DFT results

SevenNet-0 (machine-learned potential) run on tetragonal AlSc2InN4 in #123 finished: volume = 11.3 Å3/atom
DFT (PBEsol) run on trigonal AgNiSn2 in #164 finished: electronic DOS in a window of about ±0.2 eV centered on the Fermi energy = 0.449 states/eV per atom, Fermi velocity averaged over the Fermi surface = 7.475 10⁵ m/s
DFT (PBEsol) run on CuAlTe2, sheet, +6% uniaxial strain in its plane, at right angles to a shortest lattice vector finished: electron affinity (EA) = 4.04 eV
DFT-LDA run on SnSb2Se2Te2 in R-3m finished: minimum optical phonon frequency ω_min at the Γ point (imaginary modes negative) = 37.24 cm^-1
r2SCAN meta-GGA run on trigonal In4GeTe7 in #164 (remark: doubtful: it includes the strain energy of another functional's geometry) finished: formation energy per atom = -0.31 eV atom⁻¹
DFT (PBE) run on Cu2SnS3 in Cc, -3% biaxial strain in the (001) plane finished: lattice constant a = 6.508 Å, b-axis length = 11.27 Å, cell length c = 6.855 Å, density = 4.768 g/cm³, mean distance to the closest neighbouring atom = 2.309 Å, shortest Sn nearest-neighbour distance = 2.416 Å [experiment: Cu2SnS3 (Cc): a = 6.653, b = 11.537, c = 6.665 Å (single crystal, single-crystal X-ray diffraction, on the paper's own axes); unstrained Cu2SnS3 (monoclinic, Cc): density 4.708 g/cm³ (single crystal, X-ray density)]
MACE-MPA-0 (machine-learned potential) run on SrPbTi2O6 in Fm-3m, on the lattice of BaSrTi2O6 finished: polycrystalline shear modulus in the Voigt-Reuss-Hill approximation = 89.59 GPa, VRH-averaged elastic modulus E = 226.1 GPa, second-order elastic constant C11 = 263.7 GPa, second-order elastic constant C12 = 105.4 GPa, second-order elastic constant C44 = 97.30 GPa, polycrystalline Poisson's ratio ν (Hill average) = 0.262
DFT (PBE) run on phenacite-type Ge3N4, P63/m before relaxation finished: mean high-frequency relative permittivity = 5.017
rev-vdW-DF2 run on trigonal TiPbS2Se2 in #156, (0001) biaxial strain, ε = +1.5% finished: electronic DOS in a window of about ±0.2 eV centered on the Fermi energy = 0.301 states/eV per atom
r2SCAN meta-GGA run on tetragonal SnCdSe2 in #123 finished: electronic DOS in a window of about ±0.2 eV centered on the Fermi energy = 0.163 states/eV per atom, Fermi velocity averaged over the Fermi surface = 7.641 10⁵ m/s
DFT-LDA run on trigonal Ge2Ga2Te5 in #164 finished: electronic DOS in a window of about ±0.2 eV centered on the Fermi energy = 0.396 states/eV per atom, second-order elastic constant C11 = 67.87 GPa, second-order elastic constant C12 = 49.67 GPa, second-order elastic constant C13 = 31.89 GPa, second-order elastic constant C33 = 46.68 GPa, second-order elastic constant C44 = 4.37 GPa
DFT (PBEsol) run on orthorhombic GeTiO4 in #65 finished: lattice constant a = 6.409 Å, b-axis length = 6.440 Å, cell length c = 2.899 Å, density = 5.121 g/cm³, mean distance to the closest neighbouring atom = 1.916 Å